Crystal & Space group & Case & Theory & Remark & Result & experimental value \\
\hline
Zn₂SSe & #156 & +1% biaxial strain in the (11-20) plane & DFT (r2SCAN) & - & unit-cell parameter a 3.929 Å; unit-cell parameter c 19.37 Å; ρ_calc 4.695 g/cm^3; nearest-neighbor distance averaged over all atoms 2.379 Å; minimum distance from Se to its nearest neighbors 2.428 Å; longest Se–neighbour distance in the first coordination sphere 2.475 Å & - \\
Fe₂CoNi & #47 & -2% biaxial strain in the (001) plane & DFT (LDA) & - & unit-cell parameter a 2.366 Å; lattice constant b 3.366 Å; unit-cell parameter c 4.898 Å; ρ_calc 9.764 g/cm^3; nearest-neighbor distance averaged over all atoms 2.366 Å; minimum distance from Fe to its nearest neighbors 2.366 Å & - \\
trisilver phosphate & #15 & -1% biaxial strain in the (010) plane & DFT-PBE & - & unit-cell parameter a 10.16 Å; lattice constant b 5.067 Å; unit-cell parameter c 9.974 Å; ρ_calc 6.048 g/cm^3; nearest-neighbor distance averaged over all atoms 1.825 Å; minimum distance from P to its nearest neighbors 1.563 Å & unstrained Ag3PO4 (P-43n): density 6.37 g/cm³ \\
chalcopyrite silver gallium disulfide & #122 & +1% biaxial strain in the (001) plane & DFT (LDA) & - & unit-cell parameter a 5.646 Å; unit-cell parameter c 10.34 Å; ρ_calc 4.869 g/cm^3; nearest-neighbor distance averaged over all atoms 2.336 Å; minimum distance from Ga to its nearest neighbors 2.290 Å; longest Ga–neighbour distance in the first coordination sphere 2.290 Å & unstrained AgGaS2 (I-42d): a = 5.757 Å, density 4.58 g/cm³ \\
Ba2CaOsO6 & Fm-3m & +1.5% biaxial strain in the (111) plane & DFT-PBEsol & - & unit-cell parameter a 8.393 Å; ρ_calc 6.756 g/cm^3; nearest-neighbor distance averaged over all atoms 2.160 Å; lattice strain Δd/d0 of the (111) planes -1.282 % & unstrained Ba2CaOsO6 (double perovskite, Fm-3m): a = 8.319 Å \\
beta-quartz silicon(IV) oxide & - & -1.6% biaxial strain in the (0001) plane & DFT-PBEsol & - & unit-cell parameter a 5.005 Å; unit-cell parameter c 5.672 Å; ρ_calc 2.433 g/cm^3; nearest-neighbor distance averaged over all atoms 1.613 Å; minimum distance from Si to its nearest neighbors 1.613 Å; longest Si–neighbour distance in the first coordination sphere 1.613 Å & unstrained SiO2 (β-quartz, P6222): a = 5.01, c = 5.47 Å, density 2533 kg/m³ (high-temperature phase) \\
Eu2OsGa6Al2 & P4/mmm & - & PBE+U & - & unit-cell parameter a 4.421 Å; unit-cell parameter c 11.35 Å & - \\
Cr2WMoN4 & Cm & +2.4% biaxial strain in the (100) plane & DFT-PBE & - & unit-cell parameter a 11.84 Å; lattice constant b 2.864 Å; unit-cell parameter c 4.958 Å; ρ_calc 9.560 g/cm^3; nearest-neighbor distance averaged over all atoms 2.092 Å; minimum distance from W to its nearest neighbors 2.103 Å & - \\
Sn₃Si₇ & #119 & +0.75% uniaxial strain along [001] & DFT (r2SCAN) & - & unit-cell parameter a 4.049 Å; unit-cell parameter c 29.36 Å; ρ_calc 3.814 g/cm^3; nearest-neighbor distance averaged over all atoms 2.472 Å; minimum distance from Si to its nearest neighbors 2.405 Å; longest Si–neighbour distance in the first coordination sphere 2.563 Å & - \\
TlAuNAs & #160 & at 3 GPa & DFT-PBEsol & - & unit-cell parameter a 3.562 Å; unit-cell parameter c 21.31 Å; ρ_calc 10.44 g/cm^3; nearest-neighbor distance averaged over all atoms 2.244 Å; average As-site bond length (first coordination sphere) 2.518 Å & - \\
W2MoS4Se2 & P3m1 & +2% uniaxial strain along [0001] & PBE+D3(BJ) & - & unit-cell parameter a 3.195 Å; unit-cell parameter c 18.78 Å; ρ_calc 7.500 g/cm^3; nearest-neighbor distance averaged over all atoms 2.436 Å; minimum distance from Se to its nearest neighbors 2.529 Å; longest Se–neighbour distance in the first coordination sphere 2.530 Å & - \\
V₂AlO₄ & #141 & -0.5% biaxial strain in the (001) plane & DFT-PBE & - & unit-cell parameter a 5.818 Å; unit-cell parameter c 8.359 Å; ρ_calc 4.527 g/cm^3; nearest-neighbor distance averaged over all atoms 1.864 Å; minimum distance from O to its nearest neighbors 1.785 Å; longest O–neighbour distance in the first coordination sphere 1.785 Å & - \\
SrNiSi₂O₆ & #15 & - & PBE+U & - & unit-cell parameter a 9.942 Å; lattice constant b 9.275 Å; unit-cell parameter c 5.319 Å; lattice angle β of the conventional cell 105.1 deg & - \\
Li₂BiNbSe₆ & #83 & - & DFT-PBEsol & - & unit-cell parameter a 6.940 Å; unit-cell parameter c 5.259 Å; ρ_calc 5.176 g/cm^3; nearest-neighbor distance averaged over all atoms 2.647 Å; minimum distance from Nb to its nearest neighbors 2.543 Å; longest Nb–neighbour distance in the first coordination sphere 2.629 Å & - \\
ScFeO₃ & #99 & - & DFT-PBEsol & not the ground state & unit-cell parameter a 3.519 Å; unit-cell parameter c 4.833 Å; ρ_calc 4.129 g/cm^3; nearest-neighbor distance averaged over all atoms 1.924 Å & - \\
wurtzite gallium monophosphide & #186 & at 2 GPa & DFT (r2SCAN) & - & unit-cell parameter a 3.814 Å; unit-cell parameter c 6.293 Å; ρ_calc 4.219 g/cm^3; nearest-neighbor distance averaged over all atoms 2.341 Å; ⟨d⟩ from the P site to its 4 NNs 2.344 Å & GaP (P63mc): a = 3.842, c = 6.335 Å (nanostructure, synchrotron X-ray diffraction); GaP (zincblende, F-43m) at ambient pressure: density 4.13 g/cm³ (300 K) \\